DFT results

crystal	space group	system	expt.	theory	remark	result
cubic PbZrO3	Pm-3m	-	PbZrO3 (Pbam): volume = 14.25 Å³/atom (300 K, diffraction)	PBEsol	doubtful	volume 14.1 Å³ per atom
Sn2Si7C	P1	+2.4% biaxial strain in the (001) plane	-	SevenNet-l3i5 (machine-learned potential)	doubtful: it relaxed to a cell whose proportions differ from the given one's by over 8%	volume 20.9 Å³ per atom
L12-ordered Fe3Pt	-	+1% axial strain in the [001] direction	unstrained Fe0.75Pt0.25 (alloy, Fm-3m): saturation moment per atom = 2.27 μB (experiment)	TPSS	-	magnetic moment 2.08 μB per atom
zinc-blende AlAs	F-43m	-	Poisson's ratio = 0.27, microindentation hardness = 4.8 GPa, longitudinal speed of sound = 5.7 km/s (approximate, derived from GaAs/AlAs superlattice line frequencies with elastic model, along growth axis, Raman folded acoustic phonons), Debye temperature = 417 K (sphalerite)	r²SCAN	-	Poisson's ratio (Hill average) 0.253; Vickers hardness (empirical estimate) 6.832 GPa; longitudinal speed of sound in a polycrystal 6.081 km/s; transverse speed of sound in a polycrystal 3.497 km/s; elastic Debye temperature 407.4 K
B2BaFe2O6	I4/mcm	-	-	PBE+U	-	volume 14.7 Å³ per atom
Cl8NW2	P-1	biaxial ε∥ = -1%, (001) plane	-	rev-vdW-DF2	-	energy relative to the unstrained cell 0.676 meV/atom; mean in-plane stress, positive in tension -0.250 GPa
SnSi2O6	C222	+4.5% biaxial strain in the (001) plane	-	PBEsol	-	lattice constant a 5.476 Å; lattice constant b 9.972 Å; lattice constant c 5.509 Å; density 2.990 g/cm³; mean distance to the nearest neighbour 1.670 Å; shortest distance from O to its first shell of neighbours 1.637 Å
GaInO3	Cm	-0.75% axial strain in the [010] direction	unstrained GaInO3 (P63/mmc): volume = 11.42 Å³/atom (diffraction)	PBEsol	-	volume 12.0 Å³ per atom
C5Hf2Mo3	R-3m	biaxial ε∥ = +2%, (0001) plane	-	PBEsol	-	strain normal to the (0001) plane -2.455 %
Sc2O3	C2/m	-	Sc2O3 (Ia-3): band gap = 6.0 eV (approximate)	LAK	-	computed smallest direct gap 4.629 eV
I2Mn	C2/m	+1.2% axial strain in the [010] direction	-	mBJ	-	magnetic moment 0.00 μB per atom
HfNbSi4Ti2	Pmmm	biaxial ε∥ = +2.4%, (001) plane	-	r²SCAN	-	lattice constant a 3.745 Å; lattice constant b 4.605 Å; lattice constant c 7.398 Å; density 6.241 g/cm³; mean distance to the nearest neighbour 2.621 Å; shortest distance from Nb to its first shell of neighbours 2.608 Å
CoNi2Si6	P-3m1	-0.75% biaxial strain in the (0001) plane	-	PET-MAD-S 1.6 (machine-learned potential)	-	volume 12.6 Å³ per atom
Ba2HfO6Zr	P4/mmm	-1% axial strain in the [110] direction	-	TPSS	-	computed smallest direct gap 3.627 eV
Ga5In2P7	R3m	biaxial ε∥ = -0.75%, (0001) plane	-	PBE	-	lattice constant a 3.953 Å; lattice constant c 68.76 Å; density 4.257 g/cm³; mean distance to the nearest neighbour 2.400 Å; shortest distance from Ga to its first shell of neighbours 2.371 Å; longest distance from Ga to its first shell of neighbours 2.410 Å
Ge2NbSi4Ta2	C2	-	-	LDA	-	computed band gap 0.00 eV
CSi7	Cm	biaxial ε∥ = -0.75%, (001) plane	-	PBE	-	computed band gap 0.00 eV
Mn2Fe4CdPb	R-3m	on the lattice of Mn2Fe4CdGe	-	PBE	-	magnetic moment 1.48 μB per atom
GaLiS2	P3m1	-	GaLiS2 (Pna21): density = 2.94 g/cm³ (calculated X-ray density)	PBEsol	-	lattice constant a 3.768 Å; lattice constant c 6.395 Å; density 2.973 g/cm³
AlO6ScY2	R-3	-	-	HSE03	-	computed smallest direct gap 5.875 eV
GeO6Si2	C2	+1% axial strain in the [100] direction	-	rigid-ion Morse (force field)	without LO-TO splitting	highest zone-center phonon 1047 cm⁻¹
WSe3	P6/mmm	-	-	PBE	doubtful: it includes the strain energy of another functional's geometry	energy relative to the P4/ncc structure 233.2 meV/atom
Cr2AlNbSe6	R3	-	-	HSE06	-	largest spin moment on one atom 3.028 μB
BiGe2SbTe5	P3m1	-	-	HSEsol	-	computed band gap 0.64 eV